First-principles data

rev-vdW-DF2 gives ordered GaSe₀.₅S₀.₅ (P-6m2) a volume per atom of 23 Å3/atom. MACE-MPA-0 (machine-learned potential) predicts that the Pd-Ni compound Pd₄Ni₃ (R-3m) (under biaxial strain of +1% in the (0001) plane) has a volume per atom of 14 Å3/atom. LDA predicts that cubic perovskite cesium calcium chloride (Pm-3m) (under biaxial strain of +3% in the (110) plane) has a volume per atom of 30 Å3/atom. r²SCAN gives MoPAs (Cmc21) (+3.6% uniaxial strain along [100]) a volume per atom of 16 Å3/atom. PBE+D3(BJ) predicts that In2Al3NAs4 (Cm) has a volume per atom of 22 Å3/atom. PBEsol gives ordered Sn₀.₂₅Ge₀.₆₂₅Si₀.₁₂₅ (Pm) (+3% axial strain in the [100] direction) a volume per atom of 26 Å3/atom. PET-OMat-S (machine-learned potential) gives ordered In₀.₇₅Al₀.₂₅P₀.₇₅As₀.₂₅ (P3m1) (+0.75% axial strain in the [0001] direction) a volume per atom of 26 Å3/atom. PBE predicts that ordered CoGe₀.₁₂₅Si₀.₈₇₅ (R3) has a volume per atom of 11 Å3/atom. PBE gives cesium lead iodide (CsPbI₃) (Pm-3m) a volume per atom of 53 Å3/atom. As measured, CsPbI3 (Pnma) has a volume of 47.46 Å³/atom (295 K, diffraction). PBE predicts that scandium indium oxide (ScInO₃) (R32) (under biaxial strain of -1% in the (0001) plane) has a volume per atom of 13 Å3/atom. PBE predicts that Ta₃Mo₃C₄Si₂ (P-3m1) has a volume per atom of 13 Å3/atom. r²SCAN gives niobium titanium nitride (Nb₂Ti₃N₅) (I4/mmm) (+2% axial strain in the [100] direction) a volume per atom of 10 Å3/atom. PBEsol gives D03 Cu₃Al (at 12 GPa) a volume per atom of 11 Å3/atom. PET-OMAD-S (machine-learned potential) gives β-Ge3N4 (P63/m) (started as P63) a volume per atom of 12 Å3/atom. PBEsol gives ZrSiC2 (P3m1) a volume per atom of 13 Å3/atom. PBEsol gives actinium iodide (AcI₃) (P6₃/m) a volume per atom of 41 Å3/atom. PBEsol predicts that ordered In₀.₈Ga₀.₂As₀.₂Sb₀.₈ (R-3m) (at 2 GPa) has a volume per atom of 25 Å3/atom. PBEsol gives lead hafnate (PbHfO₃) (I4/m) (under biaxial strain of +2% in the (001) plane) a volume per atom of 17 Å3/atom. Experimentally, unstrained PbHfO3 (Pbam) has a volume of 14.12 Å³/atom (diffraction). PBE predicts that the Y-Pd-In-Bi compound Y₄Pd₄InBi (P4/m) has a volume per atom of 23 Å3/atom. r²SCAN predicts that ordered TiSi₀.₇₅Ge₀.₂₅ (Fmmm) (-2.4% axial strain in the [001] direction) has a volume per atom of 15 Å3/atom. PET-OMAD-S (machine-learned potential) gives hollandite RbRu₄O₈ a volume per atom of 12 Å3/atom. r²SCAN gives wurtzite InSb (P63mc) (+1% biaxial strain in the (0001) plane) a volume per atom of 36 Å3/atom. Experimentally, unstrained InSb (F-43m) has a volume of 33.98 Å³/atom (diffraction). SevenNet-0 (machine-learned potential) predicts that the Fe-Cu-Zn compound FeCuZn₄ (P6/mmm) has a volume per atom of 13 Å3/atom. rVV10 gives ordered Sn₀.₂Ge₀.₈Se₀.₂Te₀.₈ (Cm) (remark: doubtful: it relaxed to a cell whose proportions differ from the given one's by over 8%) a volume per atom of 29 Å3/atom. PBEsol predicts that YAs3O8 (Cm) has a volume per atom of 11 Å3/atom. PET-OMAD-S (machine-learned potential) predicts that In2AsN (Cm) has a volume per atom of 21 Å3/atom. PBE gives manganese tin antimonide (MnSnSb) (Fddd) a volume per atom of 21 Å3/atom. PET-OMAD-S (machine-learned potential) predicts that Cs2LiSbI6 (Fm-3m) (at 3 GPa) has a volume per atom of 36 Å3/atom. PBEsol predicts that WMo (Amm2) (-0.75% uniaxial strain along [010]) has a volume per atom of 15 Å3/atom. PET-MAD-S 1.6 (machine-learned potential) predicts that ordered GeS₁.₂₅Te₀.₂₅Se₀.₅ (Cm) has a volume per atom of 21 Å3/atom. PBEsol predicts that CdTe (P63/mmc) has a volume per atom of 27 Å3/atom. Experiment gives CdTe (F-43m) a volume of 34.01 Å³/atom (diffraction). Stillinger-Weber (force field) gives Zn2Hg2Se3Te (Pm) a volume per atom of 27 Å3/atom.